Fe3Co2Al3 [R3m, No. 160] by r2SCAN → magnetization M 0.00 μB per atom
HfSnS3 [P21/m, No. 11] by r²SCAN+rVV10 → mean atomic volume 24.6 Å3/atom [experiment: HfSnS3 (Pnma): volume 23.42 Å³/atom (diffraction)]
KBa3Al5SiO12Te [P2, No. 3], (10-1) surface plane by r2SCAN → surface formation energy 1.10 J/m²
Cs4AsF3 [Cmcm, No. 63] by r²SCAN+rVV10 → mean atomic volume 29.2 Å3/atom